Computed values

Calculations on monoclinic C2Cl3N (P2_1/c, No. 14) (at p = 1.5 GPa) with HSE06+D3(BJ) yield a calculated band gap of 5.85 eV.

With DFT-PBEsol, we obtain for Y4AsC2Se (P2/m) a density of states within about 0.2 eV of the Fermi level of 0.427 states/eV per atom, a shear modulus (Hill average) of 56.91 GPa, a Young's modulus (Hill average) of 144.3 GPa, a Poisson's ratio (Hill average) of 0.268, a longitudinal speed of sound in a polycrystal of 5.621 km/s and a transverse speed of sound in a polycrystal of 3.164 km/s.

Calculations on orthorhombic Ti2NbN3 (titanium niobium nitride) (Immm, No. 71) with BLYP (remark: doubtful: it includes the strain energy of another functional's geometry) yield an energy of formation of -1.41 eV per atom.

With DFT-PBEsol, we obtain for rhombohedral Sn5Se3Te2 (R-3m, No. 166) a volume of 28.1 Å³ per atom.

Calculations on monoclinic GaAl3P3As (Pm, No. 6) with rSCAN yield a hole mass (harmonic mean over directions) of 0.317 m_e.

With DFT-PBEsol, we obtain for tetragonal Rh6AgAuZn4 intermetallic (I4/mmm, No. 139) a volume of 13.9 Å³ per atom.

With r2SCAN+D3(BJ)-ATM, we obtain for Y3ScO6 (R3) (-1.6% uniaxial strain along [0001]) a volume of 13.5 Å³ per atom.

Calculations on SrAg2Si2 (I4/mmm) (-2% biaxial strain in the (001) plane) with PET-OMAD-S (machine-learned potential) yield a volume of 19.1 Å³ per atom. As measured, unstrained SrAg2Si2 (I4/mmm) has a volume of 20.11 Å³/atom (diffraction).